Crystal, Space group, System, Method, Remark, Ionization potential [eV], experiment
(10-11)-oriented ilmenite zinc metastannate surface, -, 8.9 Å film, DFT (PBE), -, 6.8, -
PbHgSe2, R3m, "sheet, 3 layers", r2SCAN+D3(BJ), doubtful, 6.1, -
gallium phosphide (GaP), -, "(110) facet, 7.7 Å film", HSE06@PBE, -, 5.8, ionisation energy = 6.01 eV ((110) face)
W2S3Se, Pm, "sheet, 3 layers", HSE06@PBE, doubtful, 5.4, -
(11-20)-oriented rhombohedral Sn2Mg2As3 surface, R3m, 8.1 Å film, DFT (PBE), -, 4.3, -
rhombohedral rhodium(III) oxide (Rh2O3), R-3c, "(0001) facet, 9.2 Å film", DFT (PBEsol), -, 5.0, -
GeBi2S2Te2, -, two-dimensional crystal, DFT (PBE), doubtful, 5.2, -
(100)-oriented orthorhombic GaIn2As3 surface, Imm2, 4.2 Å film, DFT (PBE), -, 5.1, -
CdSe, -, "(10-10) film, about 11 Å thick", HSE03, -, 6.0, -
monoclinic lanthanum tantalate (LaTaO4), P2/c, "(010) facet, 17.0 Å film", PBE0@PBE, -, 8.3, -
SnPtS2Se2, C2/m, "sheet, 1 layer", HSE06@PBE, -, 5.9, -
Ga4Se3S, -, "point defect Cd_Ga (site 4 of 4) in a sheet, 1 in 16", SCAN, doubtful, 5.9, -
(010)-oriented monoclinic GaIn2AsP2 surface, Cc, 6.2 Å film, DFT (PBEsol), -, 5.2, -
orthorhombic germanium telluride (GeTe), Pnma, "(001) facet, 4.3 Å film", DFT (PBEsol), -, 4.6, -
(100)-oriented orthorhombic AlB2N3 surface, Imm2, 6.8 Å film, DFT (PBE), -, 5.5, -
hexagonal In2SbI, P6_3mc, "two-dimensional crystal, 2 layers", PBE+D3(BJ), doubtful, 4.4, -